DFT results

Crystal & Symmetry & Case & Functional & Remark & Result & observed \\
\hline
BeZn5S3Se3 & Cm & neutral Be interstitial, 36-atom cell & HSE06 & - & calculated largest gap near E$_{F}$ 1.941 eV; calculated energy of the lowest unoccupied state relative to the highest occupied state 1.941 eV & - \\
RbSbTe$_{2}$ & R3m & neutral interstitial F, 28-atom cell & HSE06 & - & calculated largest gap near E$_{F}$ 1.046 eV; calculated energy of the lowest unoccupied state relative to the highest occupied state 0.000 eV & - \\
zinc-blende SiSn & - & Ga-on-Sn substitution, 1 in 16 & PBEsol & - & calculated largest gap near E$_{F}$ 0.479 eV; calculated energy of the lowest unoccupied state relative to the highest occupied state 0.000 eV & - \\
Mn$_{2}$GaLiO$_{6}$ & R3 & - & HSE06 & - & calculated largest gap near E$_{F}$ 2.289 eV; calculated energy of the lowest unoccupied state relative to the highest occupied state 2.289 eV; maximum atom-resolved spin moment 3.001 μ_B & - \\
Mo$_{3}$MgS$_{4}$ & P$\bar{1}$ & Ca-on-Mg substitution, 1 in 4 & DD-RSH-CAM & - & calculated largest gap near E$_{F}$ 1.864 eV; calculated energy of the lowest unoccupied state relative to the highest occupied state 1.864 eV & - \\
RbScHgF6 & P312 & - & PBE0 & - & calculated largest gap near E$_{F}$ 6.138 eV; calculated energy of the lowest unoccupied state relative to the highest occupied state 6.138 eV & - \\
1T-platinum disulphide & P$\bar{3}$m1 & - & r²SCAN+rVV10 & - & calculated largest gap near E$_{F}$ 0.770 eV; calculated energy of the lowest unoccupied state relative to the highest occupied state 0.770 eV & band gap = 0.7 eV (powder, quoted from Hulliger) \\
SrLuCuSe3 & Cmcm & - & HSE06 & - & calculated largest gap near E$_{F}$ 1.986 eV; calculated energy of the lowest unoccupied state relative to the highest occupied state 1.986 eV & - \\
Pb$_{2}$GaLiO$_{6}$ & P$\bar{3}$1m & Sb-on-Pb substitution, 1 in 6 & LDA & - & calculated largest gap near E$_{F}$ 0.531 eV; calculated energy of the lowest unoccupied state relative to the highest occupied state 0.000 eV & - \\
LaCs$_{3}$I$_{6}$ & P4$_{2}$/m & Br-on-I substitution (5-fold site), 1 in 24 & r²SCAN+D4 & - & calculated largest gap near E$_{F}$ 3.767 eV; calculated energy of the lowest unoccupied state relative to the highest occupied state 3.767 eV & - \\
HgCa$_{2}$Br$_{6}$ & C2/m & neutral Hg self-interstitial, 27-atom cell & RS-DDH & doubtful & calculated largest gap near E$_{F}$ 2.780 eV & - \\
SrSi2-type barium silicide & - & N-on-Si substitution, 1 in 32 & HSE06 & doubtful & calculated largest gap near E$_{F}$ 0.300 eV & undoped BaSi2 (orthorhombic BaSi2 type, Pnma): band gap = 1.3 eV (300 K, indirect) \\
CrNaSe$_{2}$ & P$\bar{3}$m1 & neutral Se vacancy defect, 36-atom cell & TASK & - & calculated largest gap near E$_{F}$ 0.234 eV; calculated energy of the lowest unoccupied state relative to the highest occupied state 0.000 eV & - \\
Zn$_{2}$MgS$_{2}$Te & Imm2 & Cu-on-Mg substitution, 1 in 5 & LDA & - & calculated largest gap near E$_{F}$ 0.685 eV; calculated energy of the lowest unoccupied state relative to the highest occupied state 0.000 eV & - \\
In2GaAl3Sb6 & Pm & neutral Ga-on-In antisite (site 1 of 2), 24-atom cell & HSE06 & - & calculated largest gap near E$_{F}$ 0.968 eV; calculated energy of the lowest unoccupied state relative to the highest occupied state 0.968 eV & - \\
TaBiCa$_{2}$O$_{6}$ & R$\bar{3}$ & - & HSE06 & - & calculated largest gap near E$_{F}$ 3.465 eV; calculated energy of the lowest unoccupied state relative to the highest occupied state 3.465 eV & - \\
δ-lithium aluminium oxide & - & neutral Al vacancy defect, 40-atom cell & B1WC & - & calculated largest gap near E$_{F}$ 6.453 eV; calculated energy of the lowest unoccupied state relative to the highest occupied state 0.000 eV; total magnetization of the cell 3 μ_B; maximum atom-resolved spin moment 0.620 μ_B & - \\
Al$_{3}$In$_{5}$P$_{5}$As$_{3}$ & P3m1 & - & HSE06 & - & calculated largest gap near E$_{F}$ 1.456 eV; calculated energy of the lowest unoccupied state relative to the highest occupied state 1.456 eV & - \\
ReRb$_{2}$FCl$_{5}$ & I4mm & S-on-Cl substitution (site 1 of 2), 1 in 20 & HSE06 & - & calculated largest gap near E$_{F}$ 1.894 eV; calculated energy of the lowest unoccupied state relative to the highest occupied state 1.894 eV; total magnetization of the cell 9 μ_B; maximum atom-resolved spin moment 1.653 μ_B & - \\
orthorhombic MgGeN2 & Pna21 & Mn substituting for Mg, 1 in 8 & HSEsol & - & calculated largest gap near E$_{F}$ 3.380 eV; calculated energy of the lowest unoccupied state relative to the highest occupied state 3.380 eV; total magnetization of the cell 5 μ_B; maximum atom-resolved spin moment 4.186 μ_B & MgGeN2 (Pna21): band gap = 4.28 eV (film, optical transmittance) \\
Na2Li2HfO4 & C2/m & neutral O vacancy (4-fold site), 27-atom cell & PBEsol & - & calculated largest gap near E$_{F}$ 2.460 eV; calculated energy of the lowest unoccupied state relative to the highest occupied state 0.731 eV & - \\
inverse spinel CuGa2O4 & Imma & Si substituting for Ga (4-fold site), 1 in 8 & r2SCAN & - & calculated largest gap near E$_{F}$ 0.284 eV; calculated energy of the lowest unoccupied state relative to the highest occupied state 0.000 eV & CuGa2O4 (amorphous): optical gap = 3.59 eV (film, as-deposited by RF sputtering, not crystallized, Tauc plot) \\
BiAgLi$_{2}$Cl$_{6}$ & R3 & - & RS-DDH & - & calculated largest gap near E$_{F}$ 5.059 eV; calculated energy of the lowest unoccupied state relative to the highest occupied state 5.059 eV & - \\
Mg2PdO4 & Cmmm & Cu substituting for Pd, 1 in 4 & OFR2 & doubtful & calculated largest gap near E$_{F}$ 0.709 eV & - \\